crystal & symmetry & system & theory & result & experiment \\
\hline
γ-In$_2$Se$_3$ & P6$_1$ & - & r²SCAN & density ρ 5.18 g/cm^3; energy relative to the most stable decomposition products -24 meV atom⁻¹; atomisation energy per atom 3.17 eV atom⁻¹ & In2Se3 (P63/mmc): density 5.67 g/cm³; In2Se3 (phase not stated): cohesive energy 3.05 eV per atom (heats of formation) \\
ScWO4 & C2/m & - & r2SCANh & computed smallest direct band-gap energy E$_g$,dir 1.92 eV; density ρ 7.09 g/cm^3; energy relative to the most stable decomposition products 21 meV atom⁻¹ & - \\
Cu1 F4 K1 & Cmcm & - & r²SCAN & computed smallest direct band-gap energy E$_g$,dir 1.20 eV & - \\
K1 Ni1 Sn1 & P4/nmm & - & r²SCAN & formation energy -0.12 eV atom⁻¹ & - \\
Hf2 S6 Sn1 & P$\bar{3}$1m & - & GGA-PBE & net magnetization 0.00 μB/atom & - \\
Sc2Ni3Be14 & R-3m & - & r²SCAN & volume 9.9 Å3/atom & - \\
Cu1 K1 Se4 Tb2 & Cmcm & - & GGA-PBE & formation energy -1.52 eV atom⁻¹ & - \\
Hf2CS2 & P-3m1 & - & r²SCAN & computed energy gap 0.00 eV & - \\
1T-WTe$_2$ & P$\bar{3}$m1 & - & r2SCAN+rVV10 & volume 26.0 Å3/atom & - \\
Mo6 S8 Sr1 & R$\bar{3}$ & - & GGA-PBE & volume 19.3 Å3/atom & volume 18.84 Å³/atom (diffraction) \\
Cl2 Hg1 & Pnma & - & DD-r2SCANH with spin-orbit coupling & computed energy gap 5.30 eV & band gap 4.4 eV \\
Nb2MoGe2 & P4/mbm & no spin & r²SCAN & density ρ 8.74 g/cm^3; atomisation energy per atom 5.58 eV atom⁻¹; density of states at the Fermi level 0.56 per eV per atom & - \\
As2 Cs1 Sb1 Zn4 & P4/mmm & - & r²SCAN & formation energy -0.34 eV atom⁻¹ & - \\
Au1 Pd1 Sb4 & P2/m & - & r²SCAN & net magnetization 0.00 μB/atom & - \\
C1 Cl4 Gd3 & P3m1 & - & r2SCAN+rVV10 & volume 23.7 Å3/atom & - \\
B1 C5 Na1 & Pm & - & r²SCAN & compression modulus 120 GPa & - \\
Cd1 F4 Fe1 & C2/c & start: HSE06 & G₀W₀@HSE06 & G0W0 quasiparticle band gap with an HSE06 starting point 3.83 eV; smallest same-spin direct gap from G0W0 on top of HSE06 4.14 eV; energy separation between spin-up and spin-down conduction band minima from one-shot GW on HSE06 0.21 eV; valence band edge spin splitting (HSE06+G0W0) 2.26 eV & - \\
Os1 Re1 Ta2 & Fm$\bar{3}$m & - & GGA-PBE & net magnetization 0.00 μB/atom & - \\
Cl1 F3 & P1 & - & r2SCAN+rVV10 & volume 15.4 Å3/atom & Cl1 F3 (P21/c): volume 16.09 Å³/atom (diffraction) \\
Ga1 S1 & R3m & - & r²SCAN & density ρ 3.75 g/cm^3; energy relative to the most stable decomposition products -94 meV atom⁻¹; atomisation energy per atom 3.67 eV atom⁻¹ & Ga1 S1 (hexagonal, P63/mmc): density 3.75 g/cm³ \\
GdAlSi & P-6m2 & - & r²SCAN & compression modulus 87 GPa & - \\
K2 Ni1 O6 Os1 & Fm$\bar{3}$m & - & r2SCAN+U & formation energy -1.47 eV atom⁻¹ & - \\
Be1 Ni1 Si1 & Pnma & NSP calculation & GGA-PBE & density ρ 5.10 g/cm^3; atomisation energy per atom 4.66 eV atom⁻¹; density of states at the Fermi level 0.26 per eV per atom & - \\
Fe2 La3 O10 & C2/m & - & GGA-PBE & largest atomic magnetic moment 2.06 μB; magnetization 0.00 T; modulus of the electron spin polarization P(E$_F$) 0.0 %; energy advantage of parallel spin alignment over the best alternative arrangement -3 meV per magnetic atom & - \\